First-principles data

r2SCAN+rVV10 run on AlGeLiSe4 (I-4) finished: shear modulus = 15 GPa, Young's modulus = 40 GPa
r2SCAN run on SRO (P-6m2) finished: net magnetic moment = 0.00 μB per atom [lab value: SrRuO3 (orthorhombic distorted perovskite (GdFeO3 type), Pnma): saturation moment per atom = 0.28 μB (high-field magnetization)]
r2SCAN+U run on CaMn5O18Y6 (P1) finished: formation energy = -3.09 eV per atom
G₀W₀@r2SCAN run on layered hexagonal MgMoN2, start: r²SCAN finished: least direct gap by G0W0 from r2SCAN = 2.24 eV, excess of the least direct gap over the band gap by G0W0 from r2SCAN = 0.95 eV
r2SCAN+rVV10 run on (0 0 1)-oriented As4Hg3I2O12 surface (C2/c) finished: surface energy = 0.11 J/m²
r2SCAN run on CaV2O5 (Pmmn) finished: formation energy = -2.92 eV per atom
r2SCAN run on Hf5ZrN5 (C2/m), (101) surface finished: work function = 2.60 eV
r2SCAN run on DyRhIn (P-62m) finished: formation energy = -0.86 eV per atom
r2SCAN run on As3NaO12Ti2 (R-3c) finished: bulk modulus = 101 GPa
r2SCAN+rVV10 run on AsIrSe (Pca2_1) finished: net magnetic moment = 0.00 μB per atom
G₀W₀@r2SCAN run on larnite (dicalcium silicate) finished: theoretical least direct gap by G0W0 with spin-orbit coupling = 7.86 eV, theoretical excess of the least direct gap over the band gap by G0W0 with spin-orbit coupling = 0.00 eV
HSE06 run on KNaLiBiO4 (P2/c) finished: theoretical band gap = 2.86 eV
r2SCAN run on B4Ir2Nb3 (Immm) finished: net magnetic moment = 0.00 μB per atom
r2SCAN run on Pt5Cd3 (P4/mmm), interstitial B finished: binding energy of one added B atom = 1.67 eV, volume that one added B atom takes up = 9.4 Å³, change of the cell's net moment with one B atom added = 0.00 μB
r2SCAN run on chromium vanadate (Cmmm) finished: shear modulus = 116 GPa, Young's modulus = 302 GPa
r2SCAN run on AlSb2Ti4 (I4/mcm) finished: formation energy = -0.51 eV per atom
r2SCAN run on Ta3C2As2 (R-3m) finished: density = 11.82 g/cm³, energy above competing phases = 221 meV/atom, cohesive energy = 6.77 eV/atom, states at Fermi level = 0.51 per eV per atom
r2SCAN run on Mg3O12S2Se (I4_1/amd) finished: volume = 10.6 Å³ per atom
r2SCAN run on Cr27KS42 (P-3) (remark: the magnetic order is undecided) finished: net magnetic moment = 0.79 μB per atom
r2SCAN run on ScNbFeAl3 (R-3m), (10-11) surface finished: surface energy = 1.75 J/m²
r2SCAN run on F12GaLiMg4 (I4_1md) finished: shear modulus = 49 GPa, Young's modulus = 125 GPa
RPA on RPBE's orbitals, for r2SCAN's lowest face run on rock-salt hafnium carbide finished: surface energy by the RPA = 2.12 J/m²
r2SCAN run on (0 0 1)-oriented Pd29Tl7 surface (Pmm2) (remark: on the Pd5Tl side of (001), next to Pd) finished: barrier to splitting gaseous H2O in r2SCAN = 0.33 eV, barrier to splitting adsorbed H2O in r2SCAN = 0.77 eV, transition-state energy for splitting H2O in r2SCAN = 0.33 eV, energy of H2O's fragments side by side in r2SCAN = -0.44 eV
r2SCAN run on OSnZr3 (Cmcm) finished: formation energy = -1.41 eV per atom
r2SCAN run on Bi8CoMn16Ni3 (P422) finished: volume = 19.2 Å³ per atom
r2SCAN run on CuPb4Pd3Zr4 (P-43m) finished: net magnetic moment = 0.00 μB per atom
r2SCAN run on Cd5O8Y2 (Immm) finished: bulk modulus = 125 GPa
r2SCAN run on Lu12Zr10GeSiO42 (Cm), (40-1) surface (remark: may be polar) finished: surface energy = 1.37 J/m²
r2SCAN run on AlScTe (P4/nmm) finished: bulk modulus = 60 GPa
r2SCAN run on BFeGa (Cmcm) finished: density = 7.35 g/cm³, energy above competing phases = 178 meV/atom, cohesive energy = 4.56 eV/atom, states at Fermi level = 0.25 per eV per atom
r2SCAN run on N4Ta3V (P-6m2) finished: bulk modulus = 348 GPa
r2SCAN run on Fe8Co2Si (C2/m) finished: energy of the cheapest swap of two unlike atoms = -0.54 eV